ThPtSi (P63/mmc) was studied in DFT (r2SCAN), where its volume equals 21.3 Å³ per atom.
rhombohedral NaTcF6 (R-3) was studied in DFT (r2SCAN), where its volume equals 14.8 Å³ per atom.
Within r2SCAN+rVV10, rhombohedral actinium oxyfluoride (AcOF) (R-3m) is found to have a volume of 17.6 Å³ per atom.
hexagonal RbYTe2 (P6_3/mmc) was studied in r2SCAN+rVV10, where its volume equals 36.8 Å³ per atom.
trigonal Ta9C3H8 (P3m1) was studied in DFT (r2SCAN), where its volume equals 9.9 Å³ per atom.
monoclinic CsCr2F5 (C2/c) was studied in r2SCAN+U, where its volume equals 16.8 Å³ per atom.
tetragonal Fe4CoIr3 (P4/mmm) was studied in DFT (r2SCAN), where its volume equals 13.0 Å³ per atom.
Within DFT (r2SCAN), trigonal AsSeS (P3_121) is found to have a volume of 30.1 Å³ per atom.
Within DFT (r2SCAN), CuPt3O4 (Pm-3n) is found to have a volume of 11.5 Å³ per atom.
As measured, YAuSn (P63mc) has a volume of 22.87 Å³/atom (diffraction). Within r2SCAN+rVV10, rhombohedral YAuSn (R3m) is found to have a volume of 24.1 Å³ per atom.
monoclinic lithium trifluoroberyllate (LiBeF3) (C2/c) was studied in r2SCAN0, where its volume equals 9.3 Å³ per atom.
tetragonal SrZrN2 (P4/nmm) was studied in hybrid DFT (HSE06), where its volume equals 16.9 Å³ per atom.
tetragonal CaMg2Cu3As3 (P4/nmm) was studied in hybrid DFT (HSE06), where its volume equals 17.7 Å³ per atom.
Within hybrid DFT (HSE06), LiMgN (F-43m) is found to have a volume of 10.1 Å³ per atom.
cubic CsTlAl2O4 (F-43m) was studied in hybrid DFT (HSE06), where its volume equals 16.4 Å³ per atom.
In experiments on MgSiP2 (I-42d), the volume is 20.65 Å³/atom (diffraction). Within LAK, chalcopyrite MgSiP2 (I-42d) is found to have a volume of 21.0 Å³ per atom.
orthorhombic V3GaH2 (Ama2) was studied in DFT (r2SCAN), where its volume equals 9.8 Å³ per atom.
Dy8Ge5C2 (I-4) was studied in DFT (r2SCAN), where its volume equals 21.8 Å³ per atom.
tetragonal ZnMn2O3 (I-4m2) was studied in DFT (r2SCAN), where its volume equals 12.4 Å³ per atom.
Within DFT (r2SCAN), rhombohedral IrP3H6 (R32) is found to have a volume of 10.9 Å³ per atom.
Within DFT (r2SCAN), orthorhombic ScW2Re2B5 (Cmcm) is found to have a volume of 10.4 Å³ per atom.
Experiment gives BiBO3 (P21/c) a volume of 13.07 Å³/atom (diffraction). Within hybrid DFT (HSE06), rhombohedral bismuth orthoborate (BiBO3) (R3c) is found to have a volume of 13.2 Å³ per atom.
Within DFT (PBE), tetragonal chromium selenide bromide (CrSeBr) (I4_1md) is found to have a volume of 24.0 Å³ per atom.
Within DFT (PBE), tetragonal CsRuP (P4/nmm) is found to have a volume of 34.0 Å³ per atom.
Within DFT (r2SCAN), orthorhombic NaYTc2O6 (Pmc2_1) is found to have a volume of 11.4 Å³ per atom.
Within r2SCAN+rVV10, trigonal AgLuTe2 (P-3m1) is found to have a volume of 27.4 Å³ per atom.
tetragonal MnFePd2 (I4/mmm) was studied in DFT (r2SCAN), where its volume equals 14.4 Å³ per atom.
orthorhombic TlIr2Te2Cl3 (Cmcm) was studied in r2SCAN+rVV10, where its volume equals 24.7 Å³ per atom.
Experimentally, Pb2MgWO6 (Pnma) has a volume of 12.90 Å³/atom (diffraction). Within DFT (r2SCAN), rhombohedral lead magnesium tungstate (Pb2MgWO6) (R3) is found to have a volume of 12.8 Å³ per atom.
Within DFT (PBE), double perovskite La2NiTiO6 is found to have a volume of 12.4 Å³ per atom.
Within DFT (r2SCAN), tetragonal SrRu2Si2 (I4/mmm) is found to have a volume of 18.4 Å³ per atom.
Within DFT (r2SCAN), monoclinic NaCrTi2O6 (C2/m) is found to have a volume of 12.7 Å³ per atom.